Simulation summary

Compound; Symmetry; Case; expt.; Method; Remark; Result
PtTe; -; (10-10) film, about 7 Å thick, with S for the outermost Te; -; DFT (PBEsol); -; "mean distance to the nearest neighbour 2.639 Å; height between the outermost atoms 4.877 Å; distance from a replaced site to the nearest atom of the rest of the film 2.620 Å"
β-Si3N4; P63/m; Ga substituting for Si, 1 in 12; -; RPBE; doubtful; "net spin moment of the cell 0.356 μB; largest spin moment on one atom 0.066 μB"
Hf₂TiSi₃C₆; Cm, no. 8; -; -; DFT (PBEsol); doubtful: it includes the strain energy of another functional's geometry; energy of formation -0.04 eV/atom
Ti₂CN(112̄0) slab; R3̄m, no. 166; 8.9 Å thick film; -; DFT-LDA; -; density of states within about 0.2 eV of the Fermi level 0.428 states/eV per atom
In₅NP₂As₂; Cm, no. 8; neutral In vacancy (site 2 of 5), relative to the pure elements, supercell of 30 atoms; -; r2SCAN meta-GGA; -; defect formation energy 2.87 eV
W₄Mo(110) slab; C2/m, no. 12; 4.2 Å thick film; -; r2SCAN meta-GGA; -; work function 4.44 eV
Pt₂GeSi(100) slab; Pmn2₁, no. 31; 5.4 Å thick film; -; DFT (PBE); -; work function 4.75 eV
Si2Ge3C3; R3m; -; -; DFT (PBE); -; "highest zone-centre vibration of the computed cell 643.9 cm⁻¹; energy of mixing from Si5C3 and Ge5C3 in the P-43m structure 36.78 meV/atom"
rutile vanadium(IV) oxide(100) slab; P4₂/mnm, no. 136; 9.1 Å thick film; VO2 (P21/c): work function 4.81 eV; r2SCAN+rVV10; -; work function 5.97 eV
La₂LuAlO₆; C2/m, no. 12; -; -; DFT (PBEsol); -; static permittivity 28.3
LiCH₃S₃; Pna2₁, no. 33; neutral C vacancy, 64 atoms per supercell; -; r2SCAN+rVV10; -; "calculated widest gap near the Fermi level 1.910 eV; calculated gap between filled and empty levels 1.910 eV"
Cd₂SSe; P3m1, no. 156; Ga incorporated on the Cd sublattice (next to 1 S and 3 Se), 1 out of 16; -; BLYP; -; "calculated widest gap near the Fermi level 0.550 eV; calculated gap between filled and empty levels 0.000 eV"
Na₃Cl₂Br; P6̄m2, no. 187; neutral Na vacancy (next to 6 Cl), 24 atoms per supercell; -; r2SCAN meta-GGA; doubtful: the moment doesn't fit the electron count, so bands are partly filled on this k-mesh; "net spin moment of the cell 0.778 μB; largest spin moment on one atom 0.144 μB"
CoPdTe₄; P2/m, no. 10; neutral Pd-on-Co antisite, (001) biaxial strain ε = -1.6% (a {10-10} plane of the underlying hexagonal structure), 24 atoms per cell; -; DFT-LDA; -; density of states within about 0.4 eV of the Fermi level 0.434 states/eV per atom
YNi₅; P6/mmm, no. 191; -; -; r2SCAN meta-GGA; -; "density of states within about 0.4 eV of the Fermi level 0.875 states/eV per atom; spin polarisation near the Fermi level -47.51 %; largest spin moment on one atom 0.453 μB"
beta-GaAlO₃; C2/m, no. 12; Pb incorporated on the Ga sublattice, Pb doping level: 25%; GaAlO3 (alloy, R-3c): band gap 6.45 eV (film, XPS energy-loss onset); DFT (PBE); doubtful: the moment doesn't fit the electron count, so bands are partly filled on this k-mesh; "calculated widest gap near the Fermi level 1.480 eV; calculated gap between filled and empty levels 0.000 eV"